When a (100)-oriented surface of Co-Pt-Ni compound CoPt$_{3}$Ni$_{2}$ (C2/m, monoclinic) (film 19.4 angstroms in thickness) is calculated with r2SCAN+rVV10, the density of states within about 0.2 eV of the Fermi level is 0.898 states/eV per atom, the spin polarisation near the Fermi level is -58.71 % and the largest spin moment on one atom is 2.183 μB.

When a (10$\bar{1}$0)-oriented surface of magnesium vanadium nitride MgVN$_{2}$ (R$\bar{3}$m, rhombohedral) (film 4.2 angstroms in thickness) is calculated with r2SCAN, the density of states within about 0.2 eV of the Fermi level is 0.256 states/eV per atom, the spin polarisation near the Fermi level is 98.82 % and the largest spin moment on one atom is 1.073 μB.

We ran HSE06 on a (100)-oriented surface of zirconium iron nickel silicide ZrFeNiSi$_{2}$ (I$\bar{4}$m2, tetragonal) (film 3.7 angstroms in thickness) and found that its density of states within about 0.2 eV of the Fermi level is 0.359 states/eV per atom.

We ran HSE06 on the Y-Sc-Au-Ag compound YScAuAg (P4mm, tetragonal) and found that its density of states within about 0.2 eV of the Fermi level is 0.553 states/eV per atom and its mean Fermi velocity is 5.887 10⁵ m/s.

When a (100)-oriented surface of Mo-Pt compound MoPt$_{2}$ (Immm, orthorhombic) (film 5.5 angstroms in thickness) is calculated with HSEsol+SOC, the density of states within about 0.2 eV of the Fermi level is 0.361 states/eV per atom.

When the (001) surface of ZrBi (P4/nmm) (12.6 Å film) is calculated with LDA, the density of states within about 0.2 eV of the Fermi level is 0.634 states/eV per atom.

When the (0001) surface of HfPd3 (R-3m) (4.6 Å film) is calculated with PBEsol, the density of states within about 0.2 eV of the Fermi level is 0.576 states/eV per atom.

We ran PBEsol on a (100)-oriented surface of Ca-Mg-Pt-Al compound CaMgPt$_{2}$Al (I$\bar{4}$m2, tetragonal) (film 8.2 angstroms in thickness) (remark: doubtful) and found that its density of states within about 0.2 eV of the Fermi level is 0.358 states/eV per atom.

We ran optB88-vdW on a (100)-oriented surface of V-Ir compound VIr$_{8}$ (I4/mmm, tetragonal) (film 8.1 angstroms in thickness) and found that its density of states within about 0.2 eV of the Fermi level is 1.063 states/eV per atom.

When a (110) film of WRu3Al2 (about 8 Å thick ({110} on the underlying cubic axes), with Ga for the outermost Al) is calculated with PBEsol, the density of states within about 0.2 eV of the Fermi level is 0.687 states/eV per atom.

When the (001) surface of Ti5O2 (C2/c) (5.4 Å film) is calculated with HSE06, the density of states within about 0.2 eV of the Fermi level is 0.463 states/eV per atom.

We ran HSEsol on the hafnium nickel silicide Hf$_{2}$NiSi$_{2}$ (C2/m, monoclinic) and found that its density of states within about 0.2 eV of the Fermi level is 0.399 states/eV per atom.

We ran HSE06 on a (110)-oriented surface of La-Ag-Al compound La$_{4}$AgAl (P4/mmm, tetragonal) (film 10.9 angstroms in thickness) and found that its density of states within about 0.2 eV of the Fermi level is 0.904 states/eV per atom.

We ran PBEsol on a (11$\bar{2}$0)-oriented film of scandium silver carbide Sc$_{2}$Ag$_{2}$C (thickness ≈ 10 Å, indices referred to the ordered cell, Hf substituted for the outermost Sc) and found that its density of states within about 0.2 eV of the Fermi level is 0.566 states/eV per atom.

We ran PBEsol on orthorhombic PdSn and found that its density of states within about 0.2 eV of the Fermi level is 0.238 states/eV per atom.

When a (100)-oriented film of Mg-Hf-Bi compound MgHfBi (~11 Å slab cut parallel to {110} of the tetragonal parent structure, with Cd occupying the outermost Mg sites) is calculated with PBEsol, the density of states within about 0.2 eV of the Fermi level is 0.448 states/eV per atom.

We ran HSE06 on the (100) surface of YIrZn (Cmcm) (8.3 Å film) and found that its density of states within about 0.2 eV of the Fermi level is 0.293 states/eV per atom.

We ran r2SCAN on TiRh2Sn (I4/mmm) and found that its density of states within about 0.2 eV of the Fermi level is 0.507 states/eV per atom and its mean Fermi velocity is 2.494 10⁵ m/s.

We ran PBEsol on a (100)-oriented surface of Fe-Pt-Pd-Ni compound FePtPdNi (I$\bar{4}$m2, tetragonal) (film 7.6 angstroms in thickness) and found that its density of states within about 0.2 eV of the Fermi level is 1.070 states/eV per atom, its spin polarisation near the Fermi level is -53.44 % and its largest spin moment on one atom is 3.239 μB.

We ran HSE06 on the erbium manganese silicide ErMn$_{2}$Si$_{2}$ (I4/mmm, tetragonal) and found that its density of states within about 0.2 eV of the Fermi level is 0.745 states/eV per atom, its spin polarisation near the Fermi level is -38.76 % and its largest spin moment on one atom is 3.312 μB. Experiment gives it an ordered moment of 8.9 μB (for Er, 1.8 K, neutron powder diffraction).

We ran HSE06 on a (100)-oriented surface of Sc-Zn-Al compound Sc$_{2}$ZnAl$_{2}$ (P4/mbm, tetragonal) (film 13.1 angstroms in thickness) and found that its density of states within about 0.2 eV of the Fermi level is 0.563 states/eV per atom.

When a (101)-oriented surface of Ti-Ir-Rh compound Ti$_{4}$IrRh (P4/mmm, tetragonal) (film 5.8 angstroms in thickness) is calculated with HSE06, the density of states within about 0.2 eV of the Fermi level is 0.644 states/eV per atom.

We ran r2SCAN on a Zr$_{4}$VCN$_{4}$(110) slab (I4mm, tetragonal) (film 9.0 angstroms in thickness) and found that its density of states within about 0.2 eV of the Fermi level is 0.285 states/eV per atom, its spin polarisation near the Fermi level is 31.33 % and its largest spin moment on one atom is 1.694 μB.

When the (110) surface of Mn2FeAl3 (P4/mmm) (8.0 Å film) is calculated with vdW-DF, the density of states within about 0.2 eV of the Fermi level is 0.831 states/eV per atom, the spin polarisation near the Fermi level is -40.86 % and the largest spin moment on one atom is 2.776 μB.